formula & space group & theory & volume [Å³ per atom] & experiment \\
\hline
fcc Pb & - & r2SCAN & 31.2 & volume 30.32 Å³/atom (diffraction) \\
telluronevskite (Bi$_{3}$TeSe$_{2}$) & - & rev-vdW-DF2 & 31.6 & - \\
N₁₆S₁₅F₄₈Te & Cm, #8 & HSE06+D3 & 15.9 & - \\
Ca24RhRu5O36 & P-3 & r2SCAN & 12.7 & - \\